Simulation summary

When a neutral oxygen vacancy (site 2 of 2) in zinc metastannate (ZnSnO3) (space group R32, no. 155) (40 atoms per supercell, pure elements as reference) is calculated with SevenNet-0 (machine-learned potential), the formation energy is 3.60 eV.
We ran HSE06 on ZrTiO4 (space group Pc) and found that its theoretical band gap is 4.57 eV. When ZrTiO4 (alloy, Pbcn) is measured, the band gap is 3.65 eV (diffuse reflectance at room temperature).
When the (010) surface of RhCuAl2 (space group C2/m) (8.6 Å film) is calculated with PBEsol, the density of states within about 0.2 eV of the Fermi level is 0.466 states/eV per atom.
When the (010) surface of VTaO5 (space group P21/m, no. 11) (5.6 Å slab) is calculated with r2SCAN, the electron affinity is 4.88 eV.
When the (100) surface of Fe2GdGe2 (space group I4/mmm, no. 139) (4.0 Å slab) is calculated with PBEsol, the mean distance to the nearest neighbour is 2.432 Å, the distance between the film's outermost nuclei is 2.839 Å and the shortest distance between two atoms is 2.369 Å.
When the (001) surface of NbW2 (space group I4/mmm) (19.4 Å film) is calculated with PBEsol, the density of states within about 0.2 eV of the Fermi level is 1.028 states/eV per atom.
We ran PET-MAD-S 1.6 (machine-learned potential) on GaIn3Sb4 (space group Cm, no. 8) and found that its volume is 33.4 Å³/atom.
When Pb3S2Se (space group I4/mmm) is calculated with PET-OMAD-S (machine-learned potential), the elastic constant C44 is 11.13 GPa, the Poisson's ratio (Hill average) is 0.299, the longitudinal speed of sound in a polycrystal is 3.236 km/s, the transverse speed of sound in a polycrystal is 1.733 km/s and the elastic Debye temperature is 193.0 K.
When a neutral gallium vacancy in AlGaP2 (space group P3m1, no. 156) (36 atoms per supercell, pure elements as reference) is calculated with MACE-MPA-0 (machine-learned potential), the formation energy is 3.02 eV.
We ran PBEsol on the (100) surface of germanium dioxide (GeO2) (space group P43212, no. 96) (5.0 Å slab) and found that its surface energy is 0.46 J/m2.
When Mg8O7N (space group Fmmm, no. 69) (near configuration) is calculated with SCAN, the theoretical widest gap near the Fermi level is 3.710 eV and the theoretical gap between filled and empty levels is 0.000 eV.
We ran PBE on the (010) surface of VSi (space group Amm2, no. 38) (9.0 Å slab) and found that its density of states within about 0.2 eV of the Fermi level is 0.642 states/eV per atom.
When a neutral native nitrogen interstitial in Hf5CN4 (space group R-3m, no. 166) (30 atoms per supercell, pure elements as reference) is calculated with PBE, the formation energy is 2.68 eV.
When the (100) surface of SiGe (space group Pmma) (9.9 Å film, hydrogen-capped) is calculated with r2SCAN, the electron affinity is 3.37 eV.
When the (010) surface of HfTiGe2 (space group Amm2) (5.7 Å film) is calculated with LDA, the density of states within about 0.2 eV of the Fermi level is 0.875 states/eV per atom.
We ran PBEsol on B2 MgAu (space group Pm-3m) and found that its volume is 17.3 Å³/atom. In experiments on MgAu (Pm-3m), the volume is 17.31 Å³/atom (diffraction).
When the (100) surface of TlAuSe2 (space group I-4m2, no. 119) (9.2 Å slab) is calculated with PET-MAD-S 1.6 (machine-learned potential), the surface energy is -0.06 J/m2.
We ran MACE-MPA-0 (machine-learned potential) on the (11-20) surface of Si5CGe4 (space group R3m, no. 160) (3.8 Å slab) and found that its surface energy is 0.67 J/m2.
We ran PBE on a nanosheet of Bi4Te5S and found that its formation energy is -0.23 eV/atom.
When Al8Zr2CaSr (space group Cm, no. 8) is calculated with LDA, the density of states within about 0.4 eV of the Fermi level is 0.484 states/eV per atom.
We ran optB86b-vdW on silicon on the boron site (site 1 of 4) in AlBN2 (space group P3m1, no. 156) (with 25% silicon) (remark: doubtful: the moment doesn't fit the electron count, so bands are partly filled on this k-mesh) and found that its theoretical widest gap near the Fermi level is 3.093 eV and its theoretical gap between filled and empty levels is 0.000 eV.
We ran LDA on a nanosheet of α-molybdenum trichloride (space group C2/m, no. 12) (2-layer-thick film) and found that its largest spin moment on one atom is 0.277 μB.
We ran PBEsol on Nb (space group Im-3m) and found that its volume is 17.5 Å³/atom. Measurements on it find a volume of 18.56 Å³/atom (diffraction).
We ran PET-OMat-S (machine-learned potential) on Sn4Cu (space group Ccce, no. 68) and found that its shear modulus (Hill average) is 15.05 GPa, its Young's modulus (Hill average) is 40.60 GPa, its Poisson's ratio (Hill average) is 0.349, its longitudinal speed of sound in a polycrystal is 3.014 km/s, its transverse speed of sound in a polycrystal is 1.451 km/s and its elastic Debye temperature is 166.1 K.